Calculated properties

We ran HSEsol on Au₃Cu₇ (100) [C2/m, #12] (13.3 Å film) (remark: doubtful: it includes the strain energy of another functional's geometry) and found that its surface energy γ is 1.50 J m⁻².

When a neutral native vanadium interstitial in VSiC₂ [P3m1, #156] (48-atom cell) is calculated with r²SCAN+D3(BJ), the D(E) averaged from about 0.4 eV below to about 0.4 eV above EF is 0.416 states/eV per atom.

When Ir₈Cu (110) [I4/mmm, #139] (17.2 Å film) is calculated with PBEsol, the work function Φ is 5.68 eV.

Experiment gives GeS (Pnma) an electron affinity of 4.11 eV (photoemission ionisation energy minus band gap). When a free-standing 2D crystal of GeS (germanium(II) sulfide) [P3m1, #156] (3 layers) is calculated with EV93 (remark: doubtful), the electron affinity is 5.37 eV.

When a neutral aluminum monovacancy in AuAlS₂ [P2/c, #13] (32-atom cell, from the pure elements) is calculated with r2SCAN, the defect formation enthalpy ΔHf is 5.66 eV.

We ran PBEsol on wurtzite indium monobismuthide (112̄0) (9.5 Å film) and found that its surface energy γ is 0.28 J m⁻².

We ran PBEsol on HfAgAu₇ [Fmm2, #42] and found that its theoretical E_gap is 0.00 eV.

When the (100) surface of Pb2SeTe [Pmn21] (11.1 Å film) is calculated with LDA, the electron affinity is 4.33 eV.

When a neutral native rubidium interstitial in Rb₃RhF₆ [P1̄, #2] (30-atom cell, from the pure elements) is calculated with SevenNet-l3i5+D3(BJ) (machine-learned potential), the defect formation enthalpy ΔHf is -1.64 eV.

We ran r2SCAN on HPbOI (010) [Pnma, #62] (6.3 Å film) and found that its electron affinity is 2.39 eV.

We ran evGW@r²SCAN on Ge2SbAsF10 [P1] and found that its theoretical E_gap is 7.80 eV.

When the (10-10) surface of La6IrCo [R-3] (7.8 Å film) is calculated with HISS, the theoretical E_gap is 0.00 eV.

We ran PET-MAD-S 1.6 (machine-learned potential) on a tantalum-on-hafnium substitution in HfCrSi [Pnma, #62] (1 in 8) and found that its ΔE_sub is 0.38 eV.

We ran TASK on BaCrSeO₆ [C2, #5] and found that its largest on-site spin moment is 2.262 Bohr magnetons.

When Sc₂GeN [P6₃/mmc, #194] is calculated with r2SCAN, the D(E) averaged from about 0.2 eV below to about 0.2 eV above EF is 0.277 states/eV per atom.

We ran PBEsol+DMFT on MnNiS₄ [C2/m, #12] and found that its largest lasting magnetic moment of any d shell in the paramagnetic regime is 2.796 Bohr magnetons and its maximum short-time (τ = 0) d-shell moment is 3.098 Bohr magnetons.